When MgV2O6 (C2/m) is measured, the volume is 11.28 Å³/atom (diffraction). When brannerite-type MgV₂O₆ [C2/m, monoclinic] is calculated with DFT-r2SCAN, the atomic volume is 11.2 Å³/atom.

We ran DFT-r2SCAN on monoclinic Ti₆O₁₁(OH)₂ [C2/m, monoclinic] and found that its atomic volume is 12.1 Å³/atom.

We ran DFT-r2SCAN on tetragonal Ti₄N₅ [I4/m, tetragonal] and found that its atomic volume is 10.2 Å³/atom.

When cubic Pd₂ZrIn [Fm3̄m, cubic] is calculated with DFT-PBEsol, the atomic volume is 17.4 Å³/atom.